{"formula": "Mg2Cd3Te5", "sg": "R3m", "case": "-3% biaxial strain in the (10-10) plane", "experiment": "Cd0.6Mg0.4Te (alloy, F-43m): band gap 2.35 eV (film, 5 K)", "xc": "DFT-r2SCAN", "theoretical lowest direct band-gap energy E_dir [eV]": 1.596}
{"formula": "GaAuS2", "sg": "R-3m", "xc": "DFT-r2SCAN", "theoretical lowest direct band-gap energy E_dir [eV]": 1.779}
{"formula": "tetragonal barium dioxide", "case": "biaxially strained by -4.5% in the (110) plane", "xc": "GW (G0W0 from HSE06)", "theoretical lowest direct band-gap energy E_dir [eV]": 4.313}
{"formula": "Be3Zn2SeTe4", "sg": "R3m", "xc": "DFT-HSE06", "theoretical lowest direct band-gap energy E_dir [eV]": 2.129, "reciprocal of the direction-averaged inverse hole effective mass [m_e]": 0.347}
{"formula": "In2AgLiS4", "sg": "I-4", "xc": "DD-r²SCANH", "theoretical lowest direct band-gap energy E_dir [eV]": 2.895}
{"formula": "Zn4BeS5", "sg": "I-4m2", "xc": "DFT-HSE06", "theoretical lowest direct band-gap energy E_dir [eV]": 3.761}
{"formula": "GaInSSe2", "sg": "Cc", "case": "(010) biaxial strain, ε∥ = -1.5%, ε⊥ = 0", "xc": "DFT-PBEsol", "theoretical lowest direct band-gap energy E_dir [eV]": 0.983}
{"formula": "delta-lithium aluminium oxide", "xc": "evGW0@r²SCAN", "theoretical lowest direct band-gap energy E_dir [eV]": 9.772}
{"formula": "CdCa2Te3", "sg": "P-3m1", "case": "in the Ca2MgTe3 lattice", "xc": "DFT-HSE06", "theoretical lowest direct band-gap energy E_dir [eV]": 2.411}
{"formula": "K2TeO4", "sg": "I4/mmm", "xc": "DFT-r2SCAN", "theoretical lowest direct band-gap energy E_dir [eV]": 2.692}
{"formula": "rubidium hexafluoridobromate(V)", "sg": "R-3m", "xc": "r²SCAN0", "theoretical lowest direct band-gap energy E_dir [eV]": 6.126}
{"formula": "CdBeRb2As2", "sg": "P-4m2", "xc": "DFT-HSE06", "theoretical lowest direct band-gap energy E_dir [eV]": 1.159}
{"formula": "ZrTl2Cl4IBr", "sg": "Cm", "case": "biaxially strained by +3% in the (001) plane", "xc": "GLLB-SC", "theoretical lowest direct band-gap energy E_dir [eV]": 4.476}
{"formula": "In2Sc2YN5", "sg": "R-3m", "case": "biaxially strained by -2.25% in the (0001) plane", "xc": "r²SCAN-L", "theoretical lowest direct band-gap energy E_dir [eV]": 1.834}
{"formula": "trirutile-type magnesium ditantalate", "case": "biaxially strained by -3% in the (001) plane", "experiment": "MgTa2O6 (P42/mnm): optical gap 4.28 eV (at an unstated temperature, from the absorption edge in transmission, on a single crystal)", "xc": "DFT-HSE06", "theoretical lowest direct band-gap energy E_dir [eV]": 4.786}
{"formula": "lead hafnium oxide", "sg": "C2/m", "experiment": "PbHfO3 (perovskite, Pbam): band gap 3.4 eV (optical measurement)", "xc": "r²SCAN+rVV10", "theoretical lowest direct band-gap energy E_dir [eV]": 3.162}